Within r2SCAN+rVV10, Ag(C4H6N2S)(NO3) (P21/c, no. 14) is found to have a formation energy from the elements of -0.17 eV per atom.
Mg3Au4Zn (Im-3m) was studied in r²SCAN, where its formation energy from the elements equals -0.51 eV per atom.
Within r²SCAN, Zr2TiGeO8 (P2, no. 3) is found to have a formation energy from the elements of -3.07 eV per atom.
AgZnGaTe3 (I-42d, no. 122) was studied in r²SCAN, where its formation energy from the elements equals -0.41 eV per atom.
Experiment gives Al2Se3 (Cc) a formation enthalpy of -566.8 kJ/mol (powder, 298 K, tabulated standard enthalpy of formation). Within r2SCAN+rVV10, Al2Se3 (P-3m1, no. 164) is found to have a formation energy from the elements of -0.91 eV per atom.
Cu2GaAlTe4 (I-4, no. 82) was studied in r2SCAN+rVV10, where its formation energy from the elements equals -0.36 eV per atom.
Within r²SCAN, Al4GeC4 (P63mc, no. 186) is found to have a formation energy from the elements of -0.05 eV per atom.
Cs16LiAg7Nd8Br48 (Fm-3m, no. 225) was studied in HSEsol, where its formation energy from the elements equals -1.78 eV per atom.